According to r2SCAN+rVV10, tantalum tungsten telluride (TaWTe4) (space group Pmn21) has a net magnetic moment μ of 0.00 Bohr magnetons per atom.
At the r2SCAN+U+rVV10 level, AlI (space group Cmcm) (no spin) shows a volume of 29.5 Å³/atom.
At the r2SCAN level, La16TbIr15O48 (space group P-1) shows an E_f of -2.32 eV per atom.
According to r2SCAN+rVV10, Sn (space group P43212) has a net magnetic moment μ of 0.00 Bohr magnetons per atom.
According to r2SCAN, AlBO3 (space group C2/c) has a K0 of 266 GPa. In the lab, AlBO3 (R-3c) shows a bulk modulus of 207.2 GPa (synchrotron powder XRD in a diamond anvil cell at room temperature).
At the r2SCAN level, the (0001) facet of palladium vanadium molybdenum nitride (Pd4VMo7N6) (space group P-6m2) (remark: on the first side of (0001), with the saddle 0.30 eV below the gas) shows a r2SCAN activation energy for H2S dissociation from the gas phase of 0.00 eV.
At the GW (G₀W₀@r2SCAN) level, K4P2O6·4H2O (space group Cc) shows a calculated bandgap energy of 7.70 eV.
According to HSE06, CaIn3GeN5 (space group C2221) has a calculated minimum direct energy gap of 1.54 eV and a calculated band gap with SOC of 1.54 eV.
At the r2SCAN level, intermetallic FeIr8 (space group I4/mmm) shows a density of 20.98 g/cm^3, a decomposition energy (negative if stable) of 38 meV atom⁻¹, a cohesive energy of 6.88 eV per atom and a DOS at the Fermi level of 0.87 per eV per atom.
According to r2SCAN, SrIrO3 (space group Pnma) (remark: the magnetic order is undecided) has a largest site-resolved magnetic moment of 0.14 μB, a spontaneous magnetization of 0.00 T, an unsigned degree of spin polarisation at EF of 0.00 % and an energy of the lowest non-ferromagnetic order relative to the ferromagnetic state of -3 meV per magnetic atom.
According to HSE06, silver zinc indium oxide (AgZnInO3) (space group R3m) has a calculated minimum direct energy gap of 2.39 eV and a calculated band gap with SOC of 1.90 eV.
At the HSE06 level, Cu2AlSi2As3Se2 (space group Imm2) shows a calculated bandgap energy of 0.66 eV.
At the r2SCAN level, InAlO3 (space group R-3) shows an E_f of -2.52 eV per atom.
According to HSE06, cesium tantalum arsenide (CsTaAs2) (space group C2/c) has a calculated minimum direct energy gap of 0.25 eV.
According to r2SCAN0, CsCaIBr2 (space group I4/mcm) has a net magnetic moment μ of 0.00 Bohr magnetons per atom.
According to G₀W₀@r2SCAN, before the exciton, aluminum fluoride (AlF4) (space group I41/amd) has a calculated Eg (G0W0, no excitonic correction) of 11.27 eV.
According to r2SCAN+U+rVV10, cesium lutetium titanium oxide (Cs2Lu2Ti3O10) (space group C2/c) has a volume of 13.8 Å³/atom.
According to r2SCAN, the (001) facet of intermetallic Fe5Co2Al (space group Pmma) (slab: large) has an energy of hydrogen adsorption with the regularized-restored SCAN (r²SCAN) functional of -0.12 eV, an energy of nitrogen adsorption with the regularized-restored SCAN (r²SCAN) functional of -1.20 eV and an E_ads(H) − E_ads(N) (r2SCAN) of 1.08 eV.
At the r2SCAN+rVV10 level, intermetallic CsLi2Bi (space group Pmmn) shows an E_f of -0.62 eV per atom.
At the r2SCAN+rVV10 level, titanium tin oxide (TiSn2O6) (space group Pbcn) shows a K0 of 214 GPa.
At the r2SCAN+rVV10 level, gallium vanadium chloride (GaVCl3) (space group R3c) shows a net magnetic moment μ of 0.00 Bohr magnetons per atom.
According to r2SCAN, intermetallic La8In (space group I4/mmm) has a calculated bandgap energy of 0.00 eV.
At the r2SCAN+U level, tin tungsten oxide (Sn8W8O33) (space group P1) shows a density of 7.36 g/cm^3 and a decomposition energy (negative if stable) of 43 meV atom⁻¹.
According to r2SCAN+U, Li6CoAs8O24 (space group C2) has a shear modulus of 34 GPa and a Young's modulus (Y) of 86 GPa.